{"compound": "ordered GaP₀.₂₅As₀.₇₅(010)", "space_group": "Cm", "system": "film thickness 8.0 Å", "measured": "GaP0.25As0.75 (alloy, F-43m): band gap 1.72 eV (film, photoluminescence)", "method": "DFT (LDA)", "theoretical smallest direct gap [eV]": 1.288}
{"compound": "Se6 Sn2 Zr1", "space_group": "C2/m", "system": "nanosheet, thickness 1 layer", "method": "rev-vdW-DF2", "theoretical smallest direct gap [eV]": 0.670}